Computed values

[DFT-PBEsol] Fe5 Pt1 [Cmmm] (remark: doubtful: it includes the strain energy of another functional's geometry): formation energy = -0.05 eV per atom
[PBE+D3(BJ)] In2 S1 Se1 [R3m], uniaxially strained by -0.75% along [0001] (remark: without LO-TO splitting): highest zone-center phonon = 261 cm⁻¹
[SevenNet-0 (machine-learned potential)] N3 Nb1 Ta1 V1 [P3m1], (0001) biaxial strain, ε = +1.2%: energy relative to the unstrained cell = 6.461 meV/atom, mean in-plane stress, positive in tension = 7.974 GPa
[SevenNet-0 (machine-learned potential)] Ni1 W3 [Fm-3m]: formation energy = 0.06 eV per atom
[DFT-PBE] Mo1 Nb1 Si6 W1 [Fmm2], (001) biaxial strain, ε = -1.2%: density of states within about 0.2 eV of the Fermi level = 0.282 states/eV per atom, energy relative to the unstrained cell = 6.960 meV/atom, mean in-plane stress, positive in tension = -6.647 GPa
[DFT-PBE] PbZnTe2 [I4/mcm], at 2 GPa: change in volume = -4.392 %
[DFT-PBEsol] Ge3 N8 Si3 [P-6], (0001) biaxial strain, ε = +3%: electron effective mass = 0.34 electron masses
[DFT (r2SCAN)] TaNbCo4 [R-3m]: density of states within about 0.4 eV of the Fermi level = 0.991 states/eV per atom, spin polarisation near the Fermi level = 0.79 %, largest spin moment on one atom = 1.419 μB
[HSE03] As1 Ga1 In2 P2 [P3m1]: theoretical smallest direct gap = 0.650 eV
[HSE06@PBE] B1 sodium hydride, (001) biaxial strain, ε = +0.5%: theoretical band gap = 4.83 eV
[DFT-PBE] aluminium niobate [P-4m2], at 8 gigapascals: change in volume = -4.153 %
[HSE06@PBE] Ruddlesden-Popper barium orthoplumbate, at 20 gigapascals: theoretical smallest direct gap = 3.724 eV
[r2SCAN+SOC] Ge1 Ta1 [I-4m2]: density of states within about 0.2 eV of the Fermi level = 0.527 states/eV per atom
[PET-OMAD-S (machine-learned potential)] orthorhombic PtSi [Pnma], +1% biaxial strain in the (001) plane: volume = 15.0 Å³ per atom; vs lab value: unstrained PtSi (Pnma): volume 14.95 Å³/atom (diffraction)
[DFT-PBEsol] double perovskite Bi2CrFeO6 (remark: not the ground state): density = 8.643 g/cm³, mean distance to the nearest neighbour = 2.039 Å, lattice constant a = 5.525 Å, lattice constant c = 13.56 Å, mean distance from the Cr site to its 6 nearest neighbours = 1.972 Å
[DFT (LDA)] Br4 Ca1 Sr1 [P4/nmm]: electron effective mass = 0.31 electron masses
[Tersoff (force field)] Ge1 Si5 [Imm2]: lowest optical phonon at the zone centre (negative if imaginary) = 169.0 cm⁻¹
[HSE06@PBE] MgGeO3 [R32]: theoretical smallest direct gap = 4.951 eV; vs lab value: MgGeO3 (Pbca): optical gap 5.68 eV (polycrystal, 295 K, diffuse reflectance)
[optB88-vdW] β-NiZn [Pm-3m]: density of states within about 0.2 eV of the Fermi level = 0.597 states/eV per atom, mean Fermi velocity = 4.800 10⁵ m/s, elastic constant C11 = 137.9 GPa, elastic constant C12 = 153.5 GPa, elastic constant C44 = 99.75 GPa
[MACE-MPA-0 (machine-learned potential)] cuprous sulfide [Pn-3m]: volume = 20.4 Å³ per atom; vs lab value: Cu2S (P43212): volume 15.02 Å³/atom (diffraction)
[DFT (LDA)] Fe1 Mn1 Sb1 [P4/nmm], keeping the MnFeAs lattice: theoretical band gap = 0.00 eV
[PBE+U] ScCu2InO4 [P2/m] (remark: doubtful): hole mass (harmonic mean over directions) = 2.946 m_e
[DFT-PBEsol] Pb1 Se2 Zn1 [P3m1]: volume = 29.0 Å³ per atom
[DFT-PBEsol] Br1 Cl2 Cu3 [I4/mmm] (remark: doubtful: the gap is so narrow that the bands may be inverted): hole mass (harmonic mean over directions) = 0.626 m_e
[SevenNet-l3i5 (machine-learned potential)] Si4 Ta1 Zr1 [Amm2] (remark: without LO-TO splitting): highest zone-center phonon = 385 cm⁻¹
[PBEsol+D3] Ca1 S2 Sr1 [P4/mmm]: bulk modulus = 58 GPa
[DFT-PBE] Ni1 Pd1 Si1 [F-43m]: density of states within about 0.2 eV of the Fermi level = 0.607 states/eV per atom, mean Fermi velocity = 6.699 10⁵ m/s
[PET-OMAD-S (machine-learned potential)] Al1 Ga3 O6 [R3], (0001) biaxial strain, ε = +1.6%: volume = 9.6 Å³ per atom
[DFT (LDA)] Cu2 Ga1 Ir1 [Fm-3m], at 20 gigapascals: theoretical band gap = 0.00 eV
[DFT-PBE] Mn1 Zn1 [Pm-3m] (remark: not the ground state): density of states within about 0.2 eV of the Fermi level = 0.512 states/eV per atom, mean Fermi velocity = 3.104 10⁵ m/s, largest spin moment on one atom = 2.795 μB; vs lab value: Mn0.50Zn0.50 (alloy, β1, CsCl type, Pm-3m): ordered moment 3.4 μB (for Mn, canted, total Mn moment, neutron diffraction)
[DFT-PBE] Na2TaSbO6 [R-3]: electron effective mass = 0.46 electron masses
[DFT (r2SCAN)] Hg1 La1 Ni1 Si1 [Cmmm]: density of states within about 0.2 eV of the Fermi level = 0.597 states/eV per atom